{"formula": "V6WSi", "sg": "Pm-3", "case": "neutral Si vacancy, pure-element reservoirs, 32-atom supercell", "xc": "MACE-MPA-0 (machine-learned potential)", "formation enthalpy [eV]": 4.73}
{"formula": "VWTaC3", "sg": "P3m1", "case": "Sn atom occupying a vanadium lattice site, sublattice concentration 1/4", "xc": "r2SCAN meta-GGA", "ΔE_sub [eV]": 5.41}
{"formula": "corundum-type Ti2O3", "case": "H atom occupying an O lattice site, with 16.7% hydrogen", "xc": "MS0", "remark": "doubtful: the average over energy may be far from the value at the Fermi level itself, and can even change the other way", "density of electronic states g(E) within roughly 0.4 eV on either side of the Fermi level [states/eV per atom]": 0.457}
{"formula": "In3GaP2Sb2", "sg": "R3m", "case": "neutral Ga-on-In antisite defect (next to 4 P), periodic cell with 32 atoms", "xc": "AM05", "density of electronic states g(E) within roughly 0.4 eV on either side of the Fermi level [states/eV per atom]": 0.049}
{"formula": "KSr2InBr6", "sg": "R3", "case": "I substituting for Br (site 1 of 2), 1 in 18", "xc": "DFT (PBEsol)", "ΔE_sub [eV]": 0.53}
{"formula": "Sn3Ge5S3Te5", "sg": "Pm", "xc": "DFT-LDA", "theoretical width of the largest electronic gap close to E_F [eV]": 0.338, "theoretical HOMO-LUMO energy gap ΔE_HL [eV]": 0.338}
{"formula": "Co4CuSe8", "sg": "F-43m", "xc": "DFT (PBEsol)", "density of electronic states g(E) within roughly 0.4 eV on either side of the Fermi level [states/eV per atom]": 0.542, "Voigt–Reuss–Hill shear modulus [GPa]": 19.97, "Young's modulus (Voigt–Reuss–Hill average) [GPa]": 54.60, "elastic stiffness constant C11 [GPa]": 98.98, "elastic stiffness constant C12 [GPa]": 53.43, "elastic stiffness constant C44 [GPa]": 18.29}
{"formula": "CoCuAl2", "sg": "Cmme", "xc": "EAM (force field)", "remark": "doubtful: it relaxed to a cell whose proportions differ from the given one's by over 8%", "Voigt–Reuss–Hill shear modulus [GPa]": 34.83, "Young's modulus (Voigt–Reuss–Hill average) [GPa]": 92.90, "Hill-averaged Poisson ratio": 0.334, "polycrystalline longitudinal sound velocity [km s⁻¹]": 5.196, "transverse elastic wave velocity in the polycrystal [km s⁻¹]": 2.597, "θ_D from elastic constants [K]": 358.3}
{"formula": "Ti3GaN2", "sg": "P63/mmc", "case": "neutral Ga vacancy, 48-atom cell", "xc": "r2SCAN+rVV10", "density of electronic states g(E) within roughly 0.4 eV on either side of the Fermi level [states/eV per atom]": 0.528}
{"formula": "Ru2CuAl3", "sg": "Pmma", "xc": "DFT-LDA", "density of electronic states g(E) within roughly 0.4 eV on either side of the Fermi level [states/eV per atom]": 0.541}
{"formula": "BeGeN2(100) slab", "sg": "Pna21", "case": "film thickness 12.9 Å", "xc": "WC", "remark": "doubtful: it includes the strain energy of another functional's geometry", "surface energy per unit area [J/m^2]": 2.43}
{"formula": "Zr4InN3", "sg": "P63/mmc", "case": "O substituting for N (site 2 of 2), 1 in 18", "xc": "SevenNet-0 (machine-learned potential)", "ΔE_sub [eV]": -0.90}
{"formula": "La6Te3SeS2", "sg": "C2/m", "xc": "vdW-DF", "density of electronic states g(E) within roughly 0.4 eV on either side of the Fermi level [states/eV per atom]": 0.564}
{"formula": "InAt3", "sg": "C2/m", "xc": "PET-MAD-S 1.6+D3(BJ) (machine-learned potential)", "volume [Å³/atom]": 40.2}
{"formula": "Th2S2SeH2", "case": "two-dimensional structure", "xc": "DFT (PBEsol)", "ionization energy [eV]": 7.13}
{"formula": "AuSn4", "case": "(001) thin film, approx. thickness 10 Å, Sb instead of the outermost Sn", "xc": "r2SCAN meta-GGA", "work function [eV]": 4.30}
{"formula": "Zr2Sn3S10", "sg": "P-3m1", "case": "neutral Sn vacancy (site 1 of 2), 45-atom cell", "xc": "HSE06+D3(BJ)", "theoretical width of the largest electronic gap close to E_F [eV]": 0.656, "theoretical HOMO-LUMO energy gap ΔE_HL [eV]": 0.656}
{"formula": "GaP(0001) slab", "sg": "R-3m", "case": "film thickness 12.7 Å", "xc": "PET-MAD-S 1.6 (machine-learned potential)", "surface energy per unit area [J/m^2]": 1.55, "observed": "GaP (F-43m): surface energy = 0.94 J/m² ((110) face, fracture energy, fracture experiments)"}
{"formula": "Ag2In2Sn", "sg": "P4/mbm", "xc": "optB86b-vdW", "remark": "doubtful: it includes the strain energy of another functional's geometry", "formation energy [eV/atom]": 0.04}
{"formula": "SrRuIrSi2", "sg": "I-4m2", "xc": "DFT-LDA", "density of electronic states g(E) within roughly 0.2 eV on either side of the Fermi level [states/eV per atom]": 0.433}
{"formula": "Cs2IrClBr5", "sg": "I4mm", "case": "neutral Cs vacancy, pure-element reservoirs, 36-atom supercell", "xc": "DFT (PBEsol)", "formation enthalpy [eV]": 4.55}
{"formula": "Ru2B3", "sg": "P63/mmc", "case": "Ga atom occupying a B lattice site (6-fold site), sublattice concentration 1/24", "xc": "r2SCAN meta-GGA", "ΔE_sub [eV]": 2.07}
{"formula": "Zr2Si(100) slab", "sg": "I4/mmm", "case": "film thickness 7.7 Å", "xc": "SG4", "remark": "doubtful: it includes the strain energy of another functional's geometry", "surface energy per unit area [J/m^2]": 2.12}
{"formula": "ordered In0.6Al0.4P", "sg": "Cm", "case": "neutral Al vacancy (site 1 of 2), periodic cell with 30 atoms", "xc": "HSE06 hybrid DFT", "theoretical width of the largest electronic gap close to E_F [eV]": 0.967, "theoretical HOMO-LUMO energy gap ΔE_HL [eV]": 0.000, "observed": "In0.6Al0.4P (alloy, P63mc): band gap = 2.23 eV (nanostructure, 300 K, photoluminescence)"}
{"formula": "NaRhS2(11-20) slab", "sg": "P-3m1", "case": "film thickness 7.2 Å", "xc": "HSE06 hybrid DFT", "conduction band minimum below the vacuum level [eV]": 3.94}
{"formula": "HfZr3Pt4Ga2Bi2", "sg": "C2", "xc": "HSE06 hybrid DFT", "average distance between Zr and its 10 nearest neighbours [Å]": 2.996, "average distance between Hf and its 10 nearest neighbours [Å]": 2.991}
{"formula": "TiNbMo(11-20) slab", "sg": "P3m1", "case": "film thickness 8.9 Å", "xc": "r2SCAN+D3(BJ)-ATM+SOC", "work function [eV]": 4.48}
{"formula": "Ni2Si(010) slab", "sg": "Pmmn", "case": "film thickness 5.6 Å", "xc": "r2SCAN+rVV10", "surface energy per unit area [J/m^2]": 2.36}
{"formula": "MoSi3C4(010) slab", "sg": "Cm", "case": "film thickness 6.1 Å", "xc": "DFT (PBEsol)", "density of electronic states g(E) within roughly 0.2 eV on either side of the Fermi level [states/eV per atom]": 0.316}
{"formula": "AuGa", "sg": "Pnma", "case": "(110) surface, 4.7 Å film", "xc": "DFT (PBEsol)", "work function [eV]": 4.56}
{"formula": "Sc2Pd9Te", "sg": "P4/mmm", "xc": "DFT (PBEsol)", "elastic stiffness constant C33 [GPa]": 218.4, "elastic stiffness constant C44 [GPa]": 77.16, "Hill-averaged Poisson ratio": 0.337}
{"formula": "BaAl2S4", "case": "(100) thin film, ~8 Å thick, indexed on the ordered crystal's axes, outermost S replaced by O", "xc": "HSE06 hybrid DFT", "ionization energy [eV]": 6.33}